With r2SCAN, we obtain for Al3CoO6 [P2] an energy of formation of -2.79 eV per atom.
With r2SCAN+rVV10, we obtain for tricalcium tungstate [R-3] an energy of formation of -3.12 eV per atom. Measurements on Ca3WO6 (P21/c) find a formation enthalpy of -2930 kJ/mol, or -3.04 eV/atom (298 K, thermochemical tables).
With r2SCAN, we obtain for PbHf2O6 [P321] an energy of formation of -2.76 eV per atom.
With HSE06+D3, we obtain for Mg2BiSbAs2Br4 [R3m] an energy of formation of -0.93 eV per atom.
With r2SCAN+rVV10, we obtain for MoW2Te6 [Cm] an energy of formation of -0.15 eV per atom.
Calculations on Li31MnO8SeCl15 [P4mm] with r2SCAN yield an energy of formation of -1.96 eV per atom.
Calculations on Ru2YSi2 [I4/mmm] with r2SCAN yield an energy of formation of -0.97 eV per atom.
Calculations on Hg8P2Se7 [P2221] with r2SCAN yield an energy of formation of -0.18 eV per atom.
Calculations on Rb2Zr3Pd9P7 [P-6] with r2SCAN+rVV10 yield an energy of formation of -0.78 eV per atom.
With r2SCAN, we obtain for dysprosia [Pnma] an energy of formation of -3.83 eV per atom. As measured, Dy2O3 (C-type, Ia-3) has a formation enthalpy of -1863 kJ/mol, or -3.862 eV/atom (298.15 K).
Calculations on InPt2Sc [P63/mmc] with r2SCAN yield an energy of formation of -0.99 eV per atom.
Calculations on ferric molybdate [Ia-3d] with r2SCAN+U yield an energy of formation of -1.79 eV per atom. Experimentally, Fe2Mo3O12 (P21/c) has a formation enthalpy of -2937 kJ/mol.
With r2SCANh, we obtain for Bi3Ge5BTeO18 [P1] an energy of formation of -1.64 eV per atom.
With r2SCAN+rVV10, we obtain for ScGdRb2O4 [Pnnm] an energy of formation of -2.94 eV per atom.
With r2SCAN, we obtain for MoWC [P21/c] an energy of formation of -0.08 eV per atom.
With r2SCAN, we obtain for Tb4Gd3CaN8 [Cmmm] an energy of formation of -1.72 eV per atom.
Calculations on Y2Al2C3 [C2/m] with r2SCAN yield an energy of formation of -0.41 eV per atom.
With r2SCAN, we obtain for NiZr3 [Pnma] an energy of formation of -0.20 eV per atom.
Calculations on In5Te4Se4 [P2/m] with r2SCAN+rVV10 yield an energy of formation of -0.46 eV per atom.
With r2SCAN, we obtain for β-BiPd an energy of formation of -0.26 eV per atom.
With r2SCAN+rVV10, we obtain for Cd2Cs2AsBr3 [P-4m2] an energy of formation of -1.25 eV per atom.
With r2SCAN+rVV10, we obtain for cubic cadmium indium sulfide an energy of formation of -0.82 eV per atom.
With r2SCAN, we obtain for Ir2Ru [P63/mmc] an energy of formation of -0.01 eV per atom.
Calculations on Na2WO4 [Fd-3m] with r2SCAN yield an energy of formation of -2.34 eV per atom. In experiments on it, the formation enthalpy is -1543.9 kJ/mol.
Calculations on Ni4MgO8 [R-3m] with r2SCAN+U yield an energy of formation of -1.19 eV per atom.
With HSE06, we obtain for disilicon tritelluride [P-3] an energy of formation of -0.15 eV per atom. When Si2Te3 (P-31c) is measured, the formation enthalpy is -18.6 kcal/mol, or -0.161 eV/atom (298 K).
With r2SCAN+U, we obtain for ZnFe7O12 [P-1] an energy of formation of -1.62 eV per atom.
With r2SCAN, we obtain for Ti5Si5Se4S [P4/n] an energy of formation of -0.96 eV per atom.
Calculations on AlGaZnAgLiS5 [P21] with HSE06 yield an energy of formation of -1.01 eV per atom.
With r2SCAN, we obtain for Ti2CaO5 [Cmcm] an energy of formation of -3.35 eV per atom.
Calculations on CsTbMnS3 [Cmcm] with r2SCAN+rVV10 yield an energy of formation of -1.84 eV per atom.
Calculations on Sr3AgAsTe2 [P63/mmc] with r2SCAN+rVV10 yield an energy of formation of -1.55 eV per atom.